Calculated properties

Bi2OS2 (space group P4/nmm), +3% (001) biaxial strain, out-of-plane dimension fixed
functional: HSE06+D3
calculated Eg^dir: 1.340 eV
strain-induced change in total energy: 24.39 meV atom⁻¹
mean in-plane stress (negative in compression): 5.813 GPa
experiment: Bi2OS2 (P4/nmm): optical gap = 0.99 eV (from a Tauc plot that assumes a direct transition, at an unstated temperature, by diffuse reflectance, on a powder)

Fe3Ge (space group Pm-3n)
functional: HSE
magnetic moment per atom: 2.10 μB/atom
experiment: Fe3Ge (hexagonal DO19, P63/mmc): saturation moment per atom = 1.637 μB (5 K, VSM magnetometry)

thallium cobalt trichloride (TlCoCl3) (space group P63/mmc), -2.4% (10-10) biaxial strain, out-of-plane dimension fixed
functional: TM
electronic density of states near the Fermi level (within about 0.2 eV): 0.431 states/eV per atom
spin polarisation near the Fermi level: 13.59 %
maximum local spin moment: 2.208 Bohr magnetons

Mo3S3Se2Te (space group Cm)
functional: HSE06+D3(BJ)
formation energy per atom: -0.83 eV atom⁻¹

TiPtSSe3 (space group Pm), +0.75% biaxial strain in the (100) plane
functional: rVV10
electronic density of states near the Fermi level (within about 0.2 eV): 0.120 states/eV per atom
strain-induced change in total energy: 1.018 meV atom⁻¹
mean in-plane stress (negative in compression): 0.970 GPa

Cu2IrZn (space group P4/mmm)
functional: GGA-PBEsol
formation energy per atom: -0.07 eV atom⁻¹

Ac2NSeI (space group C2/m)
functional: GGA-PBEsol
electron band mass: 0.33 m_e

PdFe8 (space group I4/mmm)
functional: r2SCAN+rVV10
magnetic moment per atom: 2.47 μB/atom

ordered SrMgPtSi1.5Ge0.5 (space group C2)
functional: OFR2
formation energy per atom: -0.66 eV atom⁻¹

ZnCdInPN4 (space group Pc)
functional: r2SCAN+D4
hole effective mass (harmonic mean over directions): 1.018 m_e

ordered Ga0.75Al0.25N (space group R-3m)
functional: PET-MAD-S 1.6 (machine-learned potential)
lattice thermal conductivity at room temperature, averaged over x, y and z: 9.666 W/(m·K)
lattice thermal conductivity κ⊥ (normal to c) at room temperature: 10.40 W/(m·K)
κL,c(300 K): 8.196 W/(m·K)
lattice thermal conductivity (κxx + κyy + κzz)/3 at room temperature with one isotope per element: 9.709 W/(m·K)

ZnTlAlSe3Te (space group P1), -1.5% isotropic strain within the (001) plane
functional: HSE
a-axis lattice constant: 5.631 Å
b-axis lattice constant: 5.656 Å
length of lattice vector c: 7.145 Å
density ρ: 5.684 g/cm³
average nearest-neighbor distance ⟨dNN⟩: 2.485 Å
shortest center-to-vertex distance in the Se coordination polyhedron: 2.400 Å